## LiGaSe₂ (lithium selenogallate) in P4̄m2
MS2 results
calculated band gap: 1.8 eV
expt.: LiGaSe2 (Pna21): band gap = 3.13 eV (295 K, optical transmittance)

## Pd₂Ca₃ in Immm, in the unit cell of Ca₃Ag₂
DFT-PBEsol results
electron-phonon coupling constant λ: 0.356
electrons' mean free path at 300 K: 8.481 nm

## Tl2O2ClI in Pmm2
r2SCAN+D3(BJ) results
longest distance from O to its first shell of neighbours: 2.382 Å

## VCo₂Si₃ in P4̄m2
PBEsol+DMFT results
calculated band gap: 0.0 eV

## ZrHf₂Mg in P4mm
PET-MAD-S 1.6 (machine-learned potential) results
energy of formation: 0.1 eV/atom

## CoNiSi₂ in P2₁
MACE-MPA-0 (machine-learned potential) results
volume: 11 Å³/atom

## WDyO₄ in Cmmm
PET-OMat-S (machine-learned potential) results
remark: without LO-TO splitting
top optical phonon: 781 cm-1

## In₃Ba₂Ge in R3̄m
DFT (LDA) results
energy of formation: -0.6 eV/atom

## AgMg2GaS4 in I-42m
DFT-PBEsol results
energy of formation: -1.0 eV/atom

## ZnBeSe₂ in Pna2₁, under an applied pressure of 3 GPa
DFT-PBEsol results
remark: without LO-TO splitting
top optical phonon: 544 cm-1

## ZnBa₄ in I4/mmm
AM05 results
volume: 42 Å³/atom

## Al₂CuLiO₄ in R3̄m, 2/2 superlattice
hybrid DFT (HSE06) results
volume: 10 Å³/atom

## CuLi₄PBrCl in Imm2
hybrid DFT (HSE06) results
calculated smallest direct gap: 2.045 eV

## CsGeSbBr6 in P312, on the lattice of CsSnSbBr6
DFT (r2SCAN) results
calculated smallest direct gap: 2.817 eV

## GaMg₂AgO₄ in I4̄2m
DFT (r2SCAN) results
volume: 13 Å³/atom

## AgNiO₂ (silver nickelate) in C2/m
DFT (r2SCAN) results
volume: 11 Å³/atom
expt.: AgNiO2 (R-3m): volume = 11.45 Å³/atom (diffraction)